Zr10GeSb6 (#162)
functional: r²SCAN
formation energy: -0.88 eV/atom

NbMnFe4 (#216)
functional: r²SCAN
interband ε2 (3 eV): 17
interband ε2 (5 eV): 9.6

BaNdZn3GaO7 (#186)
functional: r²SCAN
electron density of states mass: 0.33 m_e
effective density of conduction states at 300 K: 4.8e+18 per cm³
distance to the next conduction band: 1.66 eV
hole mass: 3.1 m_e
hole density of states mass: 8.4 m_e
effective density of valence states at 300 K: 6.1e+20 per cm³

Mg4Au3 (R-3m)
functional: r²SCAN
remark: metallic, and in good metals electrons carry most of the heat
bulk over shear modulus: 2.04
longitudinal sound speed: 3.79 km/s
transverse sound speed: 2.07 km/s
mean sound speed: 2.31 km/s
Debye temperature: 257 K
minimum lattice thermal conductivity: 0.62 W/(m K)

AgAu5Zn2 (Immm)
functional: r²SCAN
calculated band gap with spin-orbit coupling: 0.00 eV

PbSe3 (#11)
functional: GW (G0W0 from r2SCAN)
calculated band gap: 0.63 eV

witherite (BaCO3) (Pnma)
functional: r²SCAN
volume: 15.3 Å³/atom
measured: volume = 15.19 Å³/atom (diffraction)

Sc3SiC3 (#63)
functional: r²SCAN
states at the Fermi level: 0.25 per eV per atom

Mn2Pt9Bi (#123)
functional: r²SCAN
plasma frequency: 3.69 eV
rms Fermi velocity: 3.61 ×10⁵ m/s
resistivity times mean free path: 14.7 ×10⁻¹⁶ Ω m²
lowest plasma frequency: 3.08 eV
highest plasma frequency: 3.96 eV
resistivity times mean free path along best axis: 13.1 ×10⁻¹⁶ Ω m²

aluminum orthophosphate (#4)
functional: r2SCAN + SOC
valence spin splitting: 0.00 meV
conduction spin splitting: 0.00 meV

Ta3V8Al (#156)
functional: r²SCAN
volume: 14.7 Å³/atom

Ba2ScAsO6 (Fm-3m)
functional: r²SCAN
electron density of states mass: 1.2 m_e
effective density of conduction states at 300 K: 3.3e+19 per cm³
distance to the next conduction band: 1.20 eV
hole mass: 2.1 m_e
hole density of states mass: 7.0 m_e
effective density of valence states at 300 K: 4.7e+20 per cm³